First-principles data

Compound	Symmetry	System	Theory	Remark	Result	experimental value
cobalt platinum silicide CoPtSi2	Pmn2_1, #31	Ga-on-Pt substitution (GaPt), on 1 of 8 sublattice sites	PET-MAD-S 1.6 (machine-learned potential)	-	substitution energy E_sub 2.46 eV	-
zirconium tin selenide ZrSnSe4	-	atomically thin sheet	LDA	-	unit-cell edge length a 3.681 Å; b-axis lattice constant 6.649 Å; average nearest-neighbour interatomic distance 2.668 Å; out-of-plane distance between the outermost atoms 3.183 Å; mean separation ⟨d⟩ between selenium and its 3 closest neighbors 2.688 Å	-
VCoB2	I-4m2	(100) surface, 5.9 Å film	GGA-PBEsol	-	N(E) within ~0.2 eV of EF 0.755 states/eV per atom	-
LaBi2O4Cl	P4/mmm, #123	neutral interstitial Cl (Cl_i), supercell of 32 atoms	PBEsol+D3(BJ)	doubtful	cell spin magnetic moment 0.001 μB; largest local magnetic moment (spin contribution) 0.000 μB	-
(110) zinc-blende SiGe surface	F-43m, #216	H-terminated 11.8 Å slab	PBE0@PBE	-	conduction band minimum below the vacuum level 2.93 eV	-
Hf8C5N	C222, #21	-	GGA-PBE	-	mean separation ⟨d⟩ between carbon and its 6 closest neighbors 2.297 Å	-
2H-MoSSe	-	-	r2SCAN+rVV10	-	computed maximum gap around the Fermi energy 0.883 eV; computed occupied-unoccupied gap 0.883 eV	MoSSe (P3m1): optical gap 1.68 eV (film, 1 layer, photoluminescence)
vanadium cobalt nickel silicide VCoNiSi6	I4mm, #107	(100) facet, slab thickness = 3.6 Å	GGA-PBE	-	N(E) within ~0.2 eV of EF 0.500 states/eV per atom	-
hafnium tantalum selenide HfTaSe4	-	Cl-on-Se substitution (ClSe) (next to 1 Hf and 2 Ta) in a sheet, 6.25% Cl doping	GGA-PBE	-	out-of-plane distance between the outermost atoms 3.382 Å; average of the 3 shortest interatomic distances from the doping site 2.722 Å; relative variation of the area per atom -0.295 %	-
(100) InB2P3 surface	Imm2, #44	slab thickness = 6.8 Å	GGA-PBEsol	-	conduction band minimum below the vacuum level 4.70 eV	-
ScGaIn2O6	R3	-	GGA-PBE	-	density 5.740 g/cm³; average nearest-neighbour interatomic distance 2.067 Å; unit-cell edge length a 5.390 Å; unit-cell parameter c 15.19 Å; mean separation ⟨d⟩ between indium and its 6 closest neighbors 2.227 Å	-
ruthenium molybdenum silicide RuMo3Si8	Cmmm, #65	-	r²SCAN	-	N(E) within ~0.4 eV of EF 0.298 states/eV per atom	-
Ir3PtAg4 intermetallic	P-6m2, #187	-	revPBE	-	net magnetic moment μ 0.14 μ_B/atom	-
cesium mercury fluoride CsHgF3	P4/mmm, #123	neutral H interstitial defect (H_i), 30-atom simulation cell, +2% equibiaxial strain parallel to (001)	GGA-PBE	-	largest host-atom relaxation distance 0.360 Å	-
ZrTiS6	-	sheet	r2SCAN+D3(BJ)-ATM	doubtful	IP 6.05 eV	-
WSBr	F-43m, #216	-	PW91	doubtful	harmonic average of the effective mass of holes over crystal directions 4.274 mₑ	-
lithium aluminum gallium sulfide Li3AlGa2S6	C2, #5	-	r2SCAN+D3(BJ)-ATM	-	CBM effective mass 0.26 mₑ	-
(10-10) 2H-SiC surface	-	H-terminated 5.3 Å slab	LDA	-	surface energy referenced to the bulk and molecular H2 -0.106 J m-2	-
indium gallium aluminum arsenide InGaAlAs3	Imm2, #44	(010) facet, slab thickness = 10.4 Å	r²SCAN	doubtful: it includes the strain energy of another functional's geometry	E_surf 0.70 J m-2	-
CdO	-	(001) film, about 12 Å thick, with Mg for the outermost Cd	revPBE+D3(BJ)	-	IP 4.89 eV	-
CdSiP2	P3m1, #156	neutral Cd antisite on the P site (CdP) (next to 1 Cd and 3 Si), vs. pure elements, 36 atoms/cell	LDA	-	ΔEf 1.05 eV	-
Pd4Ni2Sn3 intermetallic	Amm2, #38	-	GGA-PBEsol	-	N(E) within ~0.4 eV of EF 0.372 states/eV per atom	-
C40 TaSi2	P6222	-	LDA	-	cell volume per atom 14.1 A^3/atom	volume 14.47 Å³/atom (diffraction)
MgO	Fm-3m	(110) surface, 9.0 Å film	GGA-PBEsol	-	conduction band minimum below the vacuum level 2.68 eV	MgO (rocksalt, Fm-3m): electron affinity 0.85 eV (300 K)
iron zirconium silicide Fe2ZrSi2	I4/mmm, #139	(100) facet, slab thickness = 3.8 Å	LDA	doubtful: it includes the strain energy of another functional's geometry	E_surf 2.80 J m-2	-
WSSe	Pm, #6	atomically thin sheet, 1 layer thick	PBE0@PBE	doubtful	conduction band minimum below the vacuum level 2.62 eV	-
(010) Ti3SeS2 surface	Cm, #8	slab thickness = 6.5 Å	RPBE	-	conduction band minimum below the vacuum level 3.38 eV	-
GeSi2N4	P21/m	(010) surface, 5.9 Å film	GGA-PBE	doubtful: it includes the strain energy of another functional's geometry	E_surf 2.31 J m-2	-
nickel zinc sulfide NiZnS4	P2_1/c, #14	-	revTPSS	-	computed energy band gap 0.00 eV	-
niobium molybdenum sulfide NbMoS4	P-6m2, #187	neutral Nb antisite on the Mo site (NbMo), supercell of 24 atoms	SCAN	doubtful	N(E) within ~0.4 eV of EF 0.464 states/eV per atom	-
gallium bismuth selenide Ga2BiSe4	P4/nnc, #126	neutral interstitial Ga (Ga_i), supercell of 28 atoms	r²SCAN	-	largest host-atom relaxation distance 0.049 Å	-
In3GaN4	P3m1	neutral In vacancy (site 2 of 3), 32-atom cell	GGA-PBE	-	computed occupied-unoccupied gap 0.000 eV	-